First-principles data

Crystal  Space group  Case  experiment  Functional  Remark  Result
WMo5  P4/mmm  -2.4% [001] uniaxial strain  -  GGA-PBEsol  -  cell parameter a 3.155 Å; length of lattice vector c 9.184 Å; density ρ 12.06 g/cm3; average nearest-neighbor distance 2.704 Å; shortest center-to-vertex distance in the Mo coordination polyhedron 2.703 Å; maximum first-shell bond length around molybdenum 2.709 Å
Fe3Zn  Pm-3m  -  -  WC  -  near-Fermi-level density of states (DOS, window half-width ≈ 0.2 eV) 0.961 states/eV per atom; average electron speed at the Fermi level 2.789 10⁵ m/s; spin polarization near EF 16.39 %; maximum spin magnetic moment on a single atom 2.212 μ_B
ordered Ga0.4Al0.6As  R3m  -  -  rSCAN  doubtful: it includes the strain energy of another functional's geometry  formation energy -0.57 eV atom⁻¹
Pt2CuAl5  Pm  -  -  GGA-PBE  -  near-Fermi-level density of states (DOS, window half-width ≈ 0.2 eV) 0.282 states/eV per atom
half-Heusler LuNiBi  F-43m  -1.5% biaxial strain in the (001) plane  -  MACE-MPA-0+D3(BJ) (machine-learned potential)  -  atomic volume 20.7 A^3/atom
CoNi3Al4  R-3m  -  -  SCAN  -  near-Fermi-level density of states (DOS, window half-width ≈ 0.2 eV) 0.495 states/eV per atom
SrZnNF  P4/nmm  -  -  GGA-PBEsol  without LO-TO splitting  top zone-centre optical mode 436 cm⁻¹
MgGeSSe  R3m  -  -  PW91  -  calculated band gap 0.90 eV
MnFePtCo5  Pmmm  -2.4% [001] uniaxial strain  -  GGA-PBEsol  -  atomic volume 11.2 A^3/atom
rock-salt CdO  -  -0.8% [110] uniaxial strain  -  GGA-PBE  -  lowest zone-center optical phonon frequency (negative if imaginary) 224.6 cm⁻¹
K2Na4Mn3O6  C2/c  -  -  r²SCAN  -  total magnetic moment per atom 0.00 Bohr magnetons per atom
RuSn2  P42/mnm  -  RuSn2 (I4/mcm): volume = 19.37 Å³/atom (diffraction)  PET-OMAD-S (machine-learned potential)  -  atomic volume 23.2 A^3/atom
ScAlO3  Cm  -  -  rSCAN  doubtful  CBM effective mass 1.66 m₀
YCd4SbO4  P4/mmm  -  -  GGA-PBE  without LO-TO splitting  top zone-centre optical mode 451 cm⁻¹
BaAuTeF  P4/nmm  -  -  HSE03  -  calculated Eg (direct) 1.238 eV
CoPd2Ni  P4/mmm  (110) biaxial strain, ε = +3%  -  MACE-MPA-0 (machine-learned potential)  -  atomic volume 13.9 A^3/atom